First-principles data

| Crystal | Space group | System | Theory | Remark | Result | expt. |
|---|---|---|---|---|---|---|
| alpha-PbO2-type titanium dioxide | - | - | DFT-r2SCAN | - | formation energy -3.36 eV per atom | TiO2 (phase not stated): formation enthalpy -918 kJ/mol (298 K) |
| hexagonal LiBaSb | P6₃/mmc, #194 | substitutional zinc impurity at the lithium site, 1 out of 8 | MS1 | - | substitution energy 1.24 eV | - |
| monoclinic americium(II) iodide | P2₁/c, #14 | (001) slab, 15.2 Å slab | HISS | doubtful: it includes the strain energy of another functional's geometry | surface energy 0.29 J/m² | - |
| trigonal La₃FeAl₃Si₂ | P31m, #157 | neutral missing aluminum atom, 27-atom simulation cell | r2SCAN+rVV10 | - | density of states within about 0.4 eV of the Fermi level 0.460 states/eV per atom; spin polarisation near the Fermi level -5.52 %; net spin moment of the cell 6.38 μB; largest spin moment on one atom 2.558 μB | - |
| monoclinic ordered Hg₀.₅Zn₀.₅S | Pm, #6 | neutral sulfur-on-mercury antisite defect (site 1 of 3), relative to the pure elements, supercell of 24 atoms | DFT-HSE06 | doubtful: it includes the strain energy of another functional's geometry | formation energy 1.81 eV | - |
| monoclinic Ti₂Cu₂Al₁₁Ga | C2/m, #12 | middle dopant pair | DFT-r2SCAN | doubtful: the cells may differ in a second way, such as a distortion that only some of them made, so their differences needn't come from the stated change | interaction energy of the pair (negative for attraction) 0.055 eV | - |
| TiTaC | P3m1 | neutral Ti-on-Ta antisite, 27-atom cell, from the pure elements | PET-MAD-S 1.6 (machine-learned potential) | - | formation energy -0.10 eV | - |
| tetragonal La₂Zn₅Al₃ | P4̄m2, #115 | neutral carbon interstitial defect, 30-atom simulation cell | r2SCAN+SOC | - | density of states within about 0.4 eV of the Fermi level 0.391 states/eV per atom | - |
| monoclinic pentavanadium octasulfide | C2/m, #12 | - | HSEsol | - | density of states within about 0.4 eV of the Fermi level 0.129 states/eV per atom; spin polarisation near the Fermi level -17.58 %; largest spin moment on one atom 1.888 μB | ordered moment 1.5 μB (for V, neutron diffraction) |
| tetragonal SrMg₃La₂ | P4/mmm, #123 | (110) slab, 11.3 Å slab | MS1 | doubtful: it includes the strain energy of another functional's geometry | surface energy 0.69 J/m² | - |
| cubic Mg₂AuAg | Fm3̄m, #225 | (110) slab, 9.2 Å slab | DFT (LDA) | - | computed band gap 0.00 eV | - |
| monoclinic lutetium pyrogermanate | C2/m, #12 | (110) slab, 16.1 Å slab | vdW-DF2 | doubtful: it includes the strain energy of another functional's geometry | surface energy 0.93 J/m² | - |